Computed values

* O3-NaO2Rh: GW (G0W0@PBEsol) calculated band gap 2.5 eV; vs observed: band gap 1.8 eV (298 K, UV-vis diffuse reflectance)
* CuNiRu2 (space group P3m1), on the lattice of Ru2IrNi: DFT-LDA calculated band gap 0.0 eV